crystal & symmetry & case & method & remark & result & lab value \\
\hline
intermetallic Ba2AgIn3Sn4 & C222 & Ga atom occupying a Sn lattice site (GaSn) (site 1 of 3), 1 in 12 & DFT (PBEsol) & - & density of states within about 0.4 eV of the Fermi level 0.359 states/eV per atom & - \\
intermetallic Nb2Co2Al & C2/m & - & HLE17 & - & density of states within about 0.4 eV of the Fermi level 1.052 states/eV per atom & - \\
Ba2Ir2SnSi & P4mm & Ge substituting for Sn, 1 in 4 & r2SCAN meta-GGA & - & density of states within about 0.4 eV of the Fermi level 0.557 states/eV per atom & - \\
yttrium indium oxide Y6In2O & Fm-3m & Pb atom occupying an In lattice site (PbIn), 1 in 8 & r²SCAN+rVV10 & - & density of states within about 0.4 eV of the Fermi level 0.906 states/eV per atom & - \\
intermetallic Mo2Ru3Co2 & P3m1 & W atom occupying a Mo lattice site (WMo) (site 2 of 4), 8.33% W & r2SCAN meta-GGA & - & density of states within about 0.4 eV of the Fermi level 0.941 states/eV per atom; spin polarisation near the Fermi level -21.39 %; net spin moment of the cell 20.13 μB; largest spin moment on one atom 2.016 μB & - \\
intermetallic Mn5FeNi4 & P4/m & neutral antisite Fe on the Mn sublattice (FeMn) (8-fold site), 30-atom cell & HSE06 hybrid DFT & doubtful: the cells may differ in a second way, such as a distortion that only some of them made, so their differences needn't come from the stated change & density of states within about 0.4 eV of the Fermi level 0.186 states/eV per atom; spin polarisation near the Fermi level 29.81 % & - \\
calcium yttrium sulfide CaYS2 & C2/m & - & HSE06 hybrid DFT & - & density of states within about 0.4 eV of the Fermi level 0.301 states/eV per atom; shear modulus (Hill average) 52.63 GPa; Young's modulus (Hill average) 129.0 GPa; Poisson's ratio (Hill average) 0.226; longitudinal speed of sound in a polycrystal 6.345 km/s; transverse speed of sound in a polycrystal 3.777 km/s & - \\
Ge6C & R3m & neutral C interstitial, 42-atom cell & r²SCAN+rVV10 & - & density of states within about 0.4 eV of the Fermi level 0.072 states/eV per atom & - \\
Sr2NiCuSb2 & P-6m2 & Fe substituting for Ni, 1 in 4 & r2SCAN meta-GGA & doubtful & density of states within about 0.4 eV of the Fermi level 0.379 states/eV per atom & - \\
intermetallic Y4Ag & I4/m & - & DFT (PBEsol) & - & density of states within about 0.4 eV of the Fermi level 1.280 states/eV per atom & - \\
HfSn2S2Te3Se & P1 & - & DFT-LDA & - & density of states within about 0.4 eV of the Fermi level 0.401 states/eV per atom & - \\
michenerite (PdBiTe) & - & - & r2SCAN meta-GGA & - & density of states within about 0.4 eV of the Fermi level 0.419 states/eV per atom & - \\
intermetallic ScPtPdZn & I-4m2 & - & OFR2 & - & density of states within about 0.4 eV of the Fermi level 0.408 states/eV per atom & - \\
Ta2Nb2TiC5 & C2/m & - & TPSS & - & density of states within about 0.4 eV of the Fermi level 0.322 states/eV per atom & - \\
Ta2Nb10Sn3As & Pmmm & - & optB88-vdW & - & density of states within about 0.4 eV of the Fermi level 1.016 states/eV per atom & - \\
intermetallic TiCuAl6 & P4/mmm & - & M11-L & - & density of states within about 0.4 eV of the Fermi level 0.521 states/eV per atom & - \\
intermetallic Pt6AgSn & P4/mmm & Mg atom occupying an Ag lattice site (MgAg), 1 in 4 & r2SCAN meta-GGA & - & density of states within about 0.4 eV of the Fermi level 0.777 states/eV per atom & - \\
Sc3AsS2 & P-3m1 & - & DFT (PBEsol) & - & density of states within about 0.4 eV of the Fermi level 0.424 states/eV per atom & - \\
HfWCr4 & F-43m & neutral W vacancy, 24-atom cell & DFT (PBEsol) & - & density of states within about 0.4 eV of the Fermi level 0.923 states/eV per atom & - \\
intermetallic Sc4PdGa3 & Pmm2 & - & HSE06 hybrid DFT & - & density of states within about 0.4 eV of the Fermi level 0.520 states/eV per atom & - \\
iron nickel gallium nitride Fe6NiGaN2 & Fm-3m & neutral antisite Ni on the Ga sublattice (NiGa), 40-atom cell & r2SCAN meta-GGA & - & density of states within about 0.4 eV of the Fermi level 0.766 states/eV per atom; spin polarisation near the Fermi level -71.74 %; net spin moment of the cell 64.14 μB; largest spin moment on one atom 2.569 μB & - \\
niobium monocarbide & P6_3/mmc & neutral Nb vacancy (VNb) (site 1 of 2), 48-atom cell & rev-vdW-DF2 & - & density of states within about 0.4 eV of the Fermi level 0.343 states/eV per atom & - \\
intermetallic VMn2Ga & Fm-3m & - & DFT (PBEsol) & doubtful & density of states within about 0.4 eV of the Fermi level 0.701 states/eV per atom; spin polarisation near the Fermi level -72.76 %; largest spin moment on one atom 1.320 μB & ordered moment = -1.28 μB (for Mn, 295 K, neutron diffraction at room temperature) \\
MgCoNi2C & P4/mmm & neutral C vacancy, 30-atom cell & HSE12s & - & density of states within about 0.4 eV of the Fermi level 0.256 states/eV per atom & - \\
Ag3Pt2Cu3 & C2/m & - & DFT (PBEsol) & - & density of states within about 0.4 eV of the Fermi level 0.365 states/eV per atom; energy of mixing from Pt5Cu3 and Ag5Cu3 in the R-3m structure 19.65 meV/atom & - \\
intermetallic MoFe2Al & Fm-3m & Pb atom occupying a Mo lattice site (PbMo), 1 in 8 & r2SCAN meta-GGA & not the ground state; doubtful & density of states within about 0.4 eV of the Fermi level 0.648 states/eV per atom; spin polarisation near the Fermi level -10.53 %; net spin moment of the cell 2.179 μB; largest spin moment on one atom 1.298 μB & - \\
intermetallic Ti5Sn3 & P6_3/mcm & Hf atom occupying a Ti lattice site (HfTi) (15-fold site), 1 in 20 & DFT (PBEsol) & - & density of states within about 0.4 eV of the Fermi level 0.905 states/eV per atom & - \\
C40 titanium disilicide & P6_222 & Cd atom occupying a Si lattice site (CdSi), 5.56% Cd & r2SCAN meta-GGA & - & density of states within about 0.4 eV of the Fermi level 0.467 states/eV per atom & - \\
tantalum tungsten molybdenum selenide TaWMo2Se8 & Cm & neutral antisite Mo on the Se sublattice (MoSe) (site 8 of 8), 24-atom cell & HISS & - & density of states within about 0.4 eV of the Fermi level 0.021 states/eV per atom & - \\
Ru2Si & Pnma & Li substituting for Si, 1 in 8 & r2SCAN meta-GGA & - & density of states within about 0.4 eV of the Fermi level 0.832 states/eV per atom & - \\
titanium tantalum carbide Ti8Ta2C5 & P-1 & - & SOGGA & - & density of states within about 0.4 eV of the Fermi level 0.628 states/eV per atom & - \\
Hf3Ta2C5 & C2/m & neutral Hf vacancy (site 1 of 2), 30-atom cell & DFT-LDA & - & density of states within about 0.4 eV of the Fermi level 0.197 states/eV per atom & - \\